Calculated properties

Formula  Space group  System  Functional  Remark  Result  experiment
Na$_2$PtO$_2$  Immm  -1.2% biaxial strain in the (001) plane  PET-OMAD-S (machine-learned potential)  -  volume 13.5 Å³ per atom  unstrained Na2PtO2 (Immm): volume = 13.71 Å³/atom (diffraction)
HfZr$_2$S$_6$  P$\bar{3}$m1  -  MACE-MPA-0 (machine-learned potential)  -  lowest optical phonon at the zone centre (negative if imaginary) 42.30 cm⁻¹  -
zirconium titanate (ZrTiO$_4$)  P2$_1$/m  +1.5% biaxial strain in the (100) plane  PBE  -  volume 11.4 Å³ per atom  -
MgZnSe2  P3m1  +1% uniaxial strain along [1-100]  LDA (VWN)  -  calculated band gap 1.28 eV  -
Mn2Cu3Ni3  P4mm  on the lattice of Mn2Pt3Ni3  LDA  doubtful  density of states within about 0.2 eV of the Fermi level 0.354 states/eV per atom; spin polarisation near the Fermi level 23.80 %  -
IrCu$_3$Al$_8$  C222  -1.5% biaxial strain in the (010) plane  PBE  -  volume 14.9 Å³ per atom  -
TiMo$_2$  I4/mmm  -  PET-OMat-S (machine-learned potential)  -  shear modulus (Hill average) 59.71 GPa; Young's modulus (Hill average) 162.1 GPa; elastic constant C11 311.5 GPa; elastic constant C12 132.7 GPa; elastic constant C13 135.7 GPa; elastic constant C33 274.4 GPa  -
VTe2  -  sheet  PBE  -  work function 4.56 eV  -